Computed values

SCAN run on monoclinic NaBa2Cu3S5 [C2/m] finished: cell parameter a = 16.488 angstrom, b-axis length = 5.500 angstrom, lattice parameter c = 10.379 angstrom, lattice parameter β = 98.46 deg
r2SCAN+D4 run on chalcopyrite copper aluminum diselenide finished: cell parameter a = 5.571 angstrom, lattice parameter c = 11.008 angstrom; vs lab value: a = 5.602, c = 10.944 Å (chalcopyrite)
r2SCAN run on orthorhombic strontium plumbate [Pnma] finished: cell parameter a = 6.026 angstrom, b-axis length = 8.366 angstrom, lattice parameter c = 5.884 angstrom; vs lab value: a = 5.952 Å (14 K, powder XRD, on the paper's own axes)
HSE06 run on antifluorite magnesium silicide finished: cell parameter a = 6.338 angstrom; vs lab value: a = 6.39 Å (fluorite, X-ray powder diffraction)
r2SCAN run on tetragonal RbPb2Br5 [I4/mcm] finished: cell parameter a = 8.480 angstrom, lattice parameter c = 14.847 angstrom; vs lab value: a = 8.43, c = 14.5 Å (K3_4)
optB88-vdW run on SrCrO4 [P21/c] finished: cell parameter a = 6.757 angstrom, b-axis length = 7.415 angstrom, lattice parameter c = 8.615 angstrom, lattice parameter β = 126.68 deg; vs lab value: a = 7.065, b = 7.376, c = 6.741 Å (monazite-type, P21/n setting, powder XRD, on the paper's own axes)
revTPSS run on BeTe [F-43m] finished: cell parameter a = 5.652 angstrom; vs lab value: a = 5.626 Å (sphalerite, 298 K)
r2SCAN run on α-germanium telluride [R3m] finished: cell parameter a = 4.187 angstrom, lattice parameter c = 11.058 angstrom; vs lab value: a = 4.165, c = 10.67 Å (rhombohedral distorted rocksalt, 309 K, hexagonal setting, neutron powder diffraction)
HSE06 run on rhombohedral bismuth telluride [R-3m] finished: cell parameter a = 4.387 angstrom, lattice parameter c = 32.724 angstrom; vs lab value: a = 4.383, c = 30.487 Å (293 K, maximum-melting composition, slightly Bi-rich)
MS2 run on orthorhombic cesium triborate [P212121] finished: cell parameter a = 6.044 angstrom, b-axis length = 8.463 angstrom, lattice parameter c = 9.678 angstrom; vs lab value: a = 6.18, b = 8.48, c = 9.17 Å (diffraction, on the paper's own axes)
r2SCAN+D3 run on hcp Dy [P63/mmc] finished: cell parameter a = 3.574 angstrom, lattice parameter c = 5.702 angstrom; vs lab value: a = 3.58, c = 5.62 Å (hcp)
PBEsol run on monoclinic calcium metavanadate [C2/m] finished: cell parameter a = 10.474 angstrom, b-axis length = 3.618 angstrom, lattice parameter c = 7.167 angstrom, lattice parameter β = 101.81 deg; vs lab value: a = 10.063, b = 3.674, c = 7.04 Å (powder, synchrotron X-ray diffraction, on the paper's own axes)